Computed values

Formula; Symmetry; Case; Functional; Remark; Result; experiment
rhombohedral RuNi (10-10); #166; 5.2 Å thick film; DFT-PBEsol; -; average DOS within approximately ±0.2 eV of the Fermi level 1.894 states/eV per atom; -
monoclinic Ag3AuHg4Te4I4; #6; -; DFT-PBEsol; -; heat of formation -0.21 eV/atom; -
rhombohedral MnFeCo3Ni3; #166; neutral Fe-on-Co antisite defect (Fe_Co), 32-atom host supercell; DFT-PBEsol; -; "mean outward relaxation of the nearest neighbours around the defect 0.010 Å; maximum host-atom displacement 0.034 Å"; -
rhombohedral MnBi2Se2Te2; #160; two-dimensional (2D) nanosheet, 2-layer slab; PBE+D3(BJ); -; calculated electronic band gap 0.23 eV; -
hexagonal BN; #187; -; r2SCAN+rVV10; -; volume per atom 8.8 A^3/atom; BN (F-43m): volume 5.91 Å³/atom (diffraction)
monoclinic WMoS3Se; #8; two-dimensional (2D) nanosheet, 2-layer slab; r2SCAN+D3(BJ); doubtful; ionization energy 5.81 eV; -
orthorhombic TiVSi2 (1 0 0); #71; 5.1 Å thick film; DFT-PBE; doubtful: it includes the strain energy of another functional's geometry; E_surf 1.77 J/m²; -
trigonal WMoSeTe3; #156; neutral W-on-Mo antisite defect (W_Mo), 24-atom host supercell; GLLB-SC; -; "calculated widest gap in the density of states around E_F 0.970 eV; calculated electronic gap between occupied and empty levels 0.970 eV"; -
MoN; P63/mmc; -; DFT-r2SCAN; -; average DOS within approximately ±0.2 eV of the Fermi level 0.364 states/eV per atom; -
rhombohedral Cs3RbAu7Sn2; #160; -; PET-OMat-S (machine-learned potential); -; "v_t (polycrystal) 1.162 km s⁻¹; Debye characteristic temperature from elastic data 121.5 K"; -
tetragonal In2AlAs3 (1 0 0); #119; 8.5 Å thick film; DFT-PBE; -; E_surf 0.51 J/m²; -
MoW2O9; Cmmm; -; MACE-MPA-0 (machine-learned potential); -; "VRH shear modulus G 94.67 GPa; polycrystalline Young's modulus (Hill) 237.0 GPa; highest Γ-point phonon frequency of the simulation cell 926.2 cm^-1; Poisson's ratio ν_H in the Hill approximation 0.251; aggregate compressional wave velocity V_P 7.282 km s⁻¹; v_t (polycrystal) 4.196 km s⁻¹"; -